Pb2(HF2)(PF6)F2 [P-1] was studied in r2SCAN with spin-orbit coupling, where its spin splitting at the valence edge in r2SCAN equals 0.000 meV, its Rashba coefficient of the valence edge in r2SCAN equals 0.00 eV Å, its spin splitting at the conduction edge in r2SCAN equals 0.000 meV, its Rashba coefficient of the conduction edge in r2SCAN equals 0.00 eV Å and its valley splitting of the valence edge in r2SCAN equals 0.000 meV.
Within optB86b-vdW, Ga2Al2SeS5 [Pc] is found to have a density of 3.25 g/cm³ and an energy above competing phases of 28 meV/atom.
La₂IrAu [Fm-3m, No. 225] (spin-restricted) was studied in r2SCAN+rVV10, where its energy of formation equals -0.73 eV/atom.
a cubic (3C) BN layer with a thickness of 20 µm and a doping density of 2.5 × 10¹⁵ cm⁻³ was studied in VASP (mBJ) (remark: an upper limit), where its log10 of the tunnelling current at breakdown equals -20 A/cm².
the cation-first GaInP₂/Ga₄PAs₃ interface with Ga₄PAs₃ under +2.25% strain was studied in GGA-PBEsol, where its size of the barrier's strain equals 1.28 %.
KSrTaO₄ [I4mm, No. 107] was studied in r²SCAN, where its volume equals 14.7 Å³/atom.
Within r2SCAN+rVV10, AlTeI [R-3m] is found to have a density of 4.41 g/cm³ and a cohesive energy of 3.21 eV/atom.
Within r²SCAN, Ac₂(AsO₃)(AsO₄) [Pm, No. 6] is found to have an energy of formation of -2.60 eV/atom.
The (101) surface of YThH4 [P4/mmm] was studied in r2SCAN+rVV10, where its work function equals 2.81 eV.
Within HSE06, with the vacuum from r2SCAN+rVV10, a (100)-oriented surface of TaOI₂ [C2/m, No. 12] is found to have an ionisation energy by HSE06 of 5.45 eV and an electron affinity by HSE06 at the most stable face of 3.78 eV.
Within our DFT code (PBE-D3), SiHMe2(NHiPr), 150 °C is found to have a reaction energy on oxide of -0.64 eV and a log10 of the slower surface's coated share of -7.36.
Within r²SCAN, Bi₂ScReO₈ [P-1, No. 2] is found to have a net moment of 0.00 μB/atom.
4H-SiC, doped with 10^17.55 cm⁻³ Al, grown at 1500 °C with anion share 0.8 was studied in HSE06 defect energies in mass action (remark: in holes, at the solubility limit), where its log10 of the doping limit per cm³ equals 18.04.
Within r²SCAN, KNdCuO3 [C2/m] is found to have an energy of formation of -2.19 eV/atom.
HfNiPb [F-43m, No. 216] was studied in r2SCAN+rVV10, where its net moment equals 0.00 μB/atom.
BaLa2Sc2O7 [P42/mnm] was studied in r²SCAN, where its calculated band gap equals 4.24 eV.
LiPbI₃ [P3m1, No. 156] was studied in r2SCAN+rVV10, where its density equals 5.12 g/cm³, its energy above competing phases equals 36 meV/atom and its cohesive energy equals 2.77 eV/atom.
The (100) surface of NbOCl2 [C2/m] was studied in r2SCAN+rVV10, where its ionization energy equals 6.34 eV.
Ta2Se [P4/nmm] was studied in GGA-PBE, where its net moment equals 0.00 μB/atom.
MnCl2 [P-3m1] was studied in r2SCAN+rVV10, where its largest atomic moment equals 4.43 μB, its magnetisation equals 0.00 T and its lead of parallel spins over the best other order equals -4 meV per magnetic atom.
Within HSE, In2TeO6 [P321] is found to have a calculated least direct gap of 3.17 eV.
RbNa₂Bi [Fm-3m, No. 225] was studied in r2SCAN with spin-orbit coupling, where its inversion energy by r2SCAN (negative if inverted) equals 0.10 eV.
Within r²SCAN, LiSrPd [Immm, No. 71] is found to have a net moment of 0.00 μB/atom.
BaPt₃ [R-3m, No. 166] was studied in r²SCAN, where its energy of formation equals -0.71 eV/atom.
Ca2ZrTiO6 [R3] was studied in r²SCAN, where its volume equals 12.3 Å³/atom.
Na3NO4 [R3c] was studied in GGA-PBEsol, where its volume equals 11.3 Å³/atom.
Within HSE, defect chalcopyrite CdGa2Se4 [I-4] is found to have a calculated band gap of 2.44 eV. Experimentally, CdGa2Se4 (I-4) has a band gap of 2.43 eV.
BaIr2Si2 [I4/mmm] was studied in r²SCAN, where its net moment equals 0.00 μB/atom.
Within r²SCAN, K2Ca2Si2O7 [P-31m] is found to have a density of 3.10 g/cm³, an energy above competing phases of 11 meV/atom and a cohesive energy of 5.65 eV/atom.
LaNiGeSi [Cmcm, No. 63] was studied in LDA, where its energy of formation equals -0.89 eV/atom.
LaMgSnF [P4/nmm, No. 129] was studied in r²SCAN, where its volume equals 22.5 Å³/atom.
Within our DFT code (PBEsol), Si: the Si(001) surface with 2 Br and 1 H added, and 2 Si removed, structure 627d2a is found to have an energy from the start of -2.91 eV.